DFT results

Ge3Si5 (space group Pmm2), +3% biaxial strain in the (001) plane by PBEsol -> minimum optical phonon frequency ω_min at the Γ point (imaginary modes negative) 79.69 1/cm
zinc-blende GaAs (space group F-43m), -2% biaxial strain in the (001) plane by PBEsol (remark: without LO-TO splitting) -> top zone-centre optical mode 273 1/cm; vs experimental value: unstrained GaAs (F-43m): highest zone-centre phonon = 269 cm⁻¹ (far-infrared ellipsometry)
RhCuAl2 (space group #123) by PBE -> density of electronic states g(E) within roughly 0.2 eV on either side of the Fermi level 0.311 states/eV per atom, mean magnitude of the group velocity on the Fermi surface 6.952 10⁵ m/s
ZrS2 (space group #164) by HSEsol -> theoretical VBM–CBM gap 1.36 eV; vs experimental value: band gap = 1.7 eV